DFT results

| formula | space group | case | method | remark | result | expt. |
|---|---|---|---|---|---|---|
| orthorhombic Bi₃Al₄W₄Sb | Imm2 | - | PET-OMat-S (machine-learned potential) | - | formation energy 0.4 eV/atom | - |
| orthorhombic SnSiO₄ | Cmmm | (010)-oriented surface, slab thickness = 12.9 Å | PBE | doubtful: it includes the strain energy of another functional's geometry | surface energy 1.0 J/m2 | - |
| trigonal MoWC | P3m1 | neutral W self-interstitial, calculated in a cell of 27 atoms | PBE | - | density of states within about 0.4 eV of the Fermi level 0.487 states/eV per atom | - |
| rhombohedral Zr₂Hf₂C₃N | R-3m | neutral vacancy on the C sublattice (next to 3 Hf and 3 Zr), calculated in a cell of 32 atoms | r2SCAN | - | mean outward shift of the defect site's first shell of neighbours 0.066 Å; largest shift of a host atom 0.080 Å | - |
| Cu2O | Pn-3m | neutral H interstitial, 24-atom cell | PBE+U | - | net spin moment of the cell 1 μB; largest spin moment on one atom 0.258 μB | - |
| CoTe2 | P-3m1 | sheet, 3 layers | rev-vdW-DF2 | - | work function 5.1 eV | - |
| GaTe | - | sheet | PBE | - | ionization energy 5.1 eV | - |
| rhombohedral lanthanum oxyfluoride | R-3m | (0001)-oriented surface, slab thickness = 6.7 Å | PBEsol+D3(BJ) | - | ionization energy 5.6 eV | - |
| hexagonal SrRbCO₃F | P-6m2 | (11-20)-oriented surface, slab thickness = 13.2 Å | HSE06 | - | theoretical smallest direct gap 5.131 eV | - |
| hexagonal NiCeAs | P6₃/mmc | (11-20)-oriented surface, slab thickness = 8.1 Å | PBEsol | - | mean distance to the nearest neighbour 2.496 Å; distance between the film's outermost nuclei 6.373 Å; shortest distance between two atoms 2.305 Å | - |
| costibite CoSbS | Pmn21 | (010) surface, 9.7 Å film | PBEsol | - | surface energy 1.5 J/m2 | - |
| orthorhombic MoW₂Ge₂Si₄ | Fmm2 | - | rev-vdW-DF2 | doubtful: it includes the strain energy of another functional's geometry | formation energy -0.1 eV/atom | - |
| Ga5P2As3 | Imm2 | (100) surface, 7.9 Å film | LDA | - | ionization energy 5.3 eV | - |
| monoclinic Bi₂Sb₂Se₃Te₃ | Cm | 2D sheet, 2 monolayers | PBE+D3(BJ) | - | mean distance to the nearest neighbour 2.918 Å; height between the outermost atoms 17.25 Å; mean spacing of the layers 9.819 Å | - |
| orthorhombic HfGe₂ (hafnium digermanide) | Cmcm | (001)-oriented surface, slab thickness = 7.5 Å | PBEsol | - | surface energy 1.4 J/m2 | - |
| trigonal Si₄Ge₃Sn | P3m1 | Pb substitutional on Sn, 1 of 4 replaced | WC | - | density of states within about 0.4 eV of the Fermi level 0.094 states/eV per atom | - |
| CsLiS | P63/mmc | (11-20) surface, 6.4 Å film | HSE06@PBE | - | theoretical smallest direct gap 2.790 eV | - |
| SnSi4C5 | P3m1 | In substituting for Sn, 1 in 4 | r2SCAN | doubtful | substitution energy 0.6 eV | - |
| Ga3V3N8 | Pm | C substituting for N (site 3 of 8), 1 in 16 | LDA | - | net spin moment of the cell 0.995 μB; largest spin moment on one atom 0.584 μB | - |
| tetragonal Mn₂CaGe₂ | I4/mmm | (100)-oriented surface, slab thickness = 7.9 Å | r2SCAN | doubtful: it includes the strain energy of another functional's geometry | surface energy 1.4 J/m2 | - |
| monoclinic LaBr₂Cl | Pm | - | PBEsol | - | bulk modulus 33 GPa | - |
| trigonal AlGaInN₃ | P3m1 | - | PBE+D3 | - | theoretical widest gap near the Fermi level 0.843 eV; theoretical gap between filled and empty levels 0.843 eV | - |
| ScP | - | (001) film, about 11 Å thick, with Y for the outermost Sc | PBE | - | mean distance to the nearest neighbour 2.653 Å; height between the outermost atoms 8.341 Å; distance from a replaced site to the nearest atom of the rest of the film 2.659 Å | - |
| antifluorite sodium selenide | - | (110)-oriented surface, slab thickness = 9.7 Å | MS2 | doubtful: it includes the strain energy of another functional's geometry | surface energy 0.4 J/m2 | - |
| hexagonal Ge₃Si₃N₈ | P-6 | C substitutional on N (next to 1 Ge and 2 Si), 1 of 24 replaced | WC | - | net spin moment of the cell 1 μB; largest spin moment on one atom 0.237 μB | - |
| tetragonal Al₃NiPtIr | P4mm | - | PBEsol | - | density of states within about 0.4 eV of the Fermi level 0.333 states/eV per atom | - |
| lonsdaleite (carbon) | - | (0001)-oriented surface, slab thickness 6.2 Å, H-passivated | LDA | - | electron affinity 1.1 eV | - |
| Cd5HgSe3Te3 | Cm | - | PBEsol | - | shear modulus (Hill average) 14.30 GPa; Young's modulus (Hill average) 38.88 GPa; Poisson's ratio (Hill average) 0.360; longitudinal speed of sound in a polycrystal 3.256 km/s; transverse speed of sound in a polycrystal 1.523 km/s; elastic Debye temperature 162.4 K | - |
| orthorhombic ZrHfN | Pmn2₁ | - | PET-OMAD-S (machine-learned potential) | - | volume 15 Å³/atom | - |
| ZrTiSi2 | Pmn21 | (100) surface, 5.6 Å film | LDA | doubtful: it includes the strain energy of another functional's geometry | surface energy 2.2 J/m2 | - |
| NbWO4 | - | (100) film, about 11 Å thick ({110} on the underlying tetragonal axes), with S for the outermost O | PBE | - | mean distance to the nearest neighbour 2.047 Å; height between the outermost atoms 11.26 Å; distance from a replaced site to the nearest atom of the rest of the film 2.410 Å | - |
| PdTe2 | P-3m1 | - | PBE | - | volume 25 Å³/atom | volume = 23.90 Å³/atom (113 K, diffraction) |